Calculated properties

| Compound | Symmetry | Case | measured | Method | Remark | Result |
|---|---|---|---|---|---|---|
| Li$_{2}$Tl$_{2}$STe$_{3}$ | C2, #5 | (001) plane strained biaxially by +0.5% | - | evGW@r2SCAN | - | calculated E$_{g}$ (direct) 1.653 eV |
| Ni$_{5}$PtCu$_{4}$Ga$_{2}$ | C2/m, #12 | - | - | HSE06 hybrid DFT | doubtful: it relaxed to a cell whose proportions differ from the given one's by over 8% | calculated energy band gap 0.0 eV |
| W2P3 | P-6m2 | - | - | HSE06 hybrid DFT | - | lowest q = 0 optical phonon frequency ν$_{opt}$ (minus sign if imaginary) 117.1 cm^-1 |
| ZrS$_{2}$ | Pca2$_{1}$, #29 | - | ZrS2 (P-3m1): formation enthalpy = -576.9 kJ/mol (at 298 K) | SCAN | doubtful: it includes the strain energy of another functional's geometry | formation energy per atom -1.8 eV atom⁻¹ |
| tetragonal AgGaS$_{2}$ | - | (110) plane strained biaxially by +3% | unstrained AgGaS2 (I-42d): volume = 21.30 Å³/atom (diffraction) | DFT (PBEsol) | - | atomic volume 22 A^3/atom |
| LaAgZnIn | F-43m | - | - | WC | - | density of states within about 0.2 eV of the Fermi energy 0.411 states/eV per atom; mean magnitude of the group velocity on the Fermi surface 7.620 10⁵ m/s |
| CsRb$_{2}$RhF$_{6}$ | R$\bar{3}$, #148 | - | - | DFT-LDA | - | mean electronic dielectric constant ε$_{∞}$ 2.539; direction-averaged n(0) 1.594; optical anisotropy Δn (n$_{e}$ − n$_{o}$) 0.003 |
| ReAlGe | P4/nmm, #129 | - | - | PET-OMAD-S (machine-learned potential) | - | lowest q = 0 optical phonon frequency ν$_{opt}$ (minus sign if imaginary) 116.7 cm^-1 |